DFT results

HfZrN2 in P4/mmm (+2% uniaxial strain along [100], other dimensions held) was studied in SevenNet-0 (machine-learned potential) (remark: without LO-TO splitting), where its ω_max(Γ) equals 370 1/cm. NbTiCSi in P4/mmm was studied in MACE-MPA-0 (machine-learned potential) (remark: without LO-TO splitting), where its ω_max(Γ) equals 440 1/cm. C15 ZrV2 in Fd-3m was studied in DFT-r2SCAN (remark: without LO-TO splitting), where its ω_max(Γ) equals 223 1/cm. MgZnSe2 in R-3m was studied in PET-MAD-S 1.6 (machine-learned potential) (remark: without LO-TO splitting), where its ω_max(Γ) equals 275 1/cm. InGaAs2 in P3m1 (on the lattice of InGaP2) was studied in MACE-MPA-0 (machine-learned potential) (remark: without LO-TO splitting), where its ω_max(Γ) equals 277 1/cm. SrPbZrRuO6 in Pmmm was studied in SevenNet-0 (machine-learned potential) (remark: without LO-TO splitting), where its ω_max(Γ) equals 720 1/cm. Within DFT-PBE, wurtzite ZnO in P63mc (-2.4% biaxial strain in the (0001) plane, other dimensions held) (remark: without LO-TO splitting) is found to have an ω_max(Γ) of 572 1/cm. Measurements on ZnO (P63mc) find a highest zone-centre phonon of 552 cm⁻¹ (the silent B1 mode, at 10 K, by inelastic neutron scattering, on a single crystal). SiGe in P-6m2 (-1.5% biaxial strain in the (10-10) plane, other dimensions held) was studied in DFT (LDA) (remark: without LO-TO splitting), where its ω_max(Γ) equals 493 1/cm. Experimentally, Si0.5Ge0.5 (diamond-type random alloy, Fd-3m) has a highest zone-centre phonon of 490 cm⁻¹ (film, 300 K, Raman scattering).